Cr3P (I-4): calculated and measured properties

Density
- calculated, DFT (PBEsol): 6.92 g/cm³
- calculated, DFT (r2SCAN): 6.01 g/cm³
- expt.: 6.51 g/cm³ (X-ray)
- expt.: 6.2 g/cm³ (tetragonal)
- expt.: 6.501 g/cm³ (X-ray)
- expt.: 6.1 g/cm³ (tetragonal)

Formation energy
- calculated, DFT (PBEsol): -0.41 eV/atom
- calculated, DFT (r2SCAN): -0.255 eV/atom
- expt.: -184.2 kJ/mol, or -0.4774 eV/atom (formation enthalpy, powder, 298.15 K, Knudsen effusion and DSC)
- expt.: -184 kJ/mol, or -0.477 eV per atom (formation enthalpy, give or take 0.017, at 298 K, from vapour pressures by Knudsen effusion)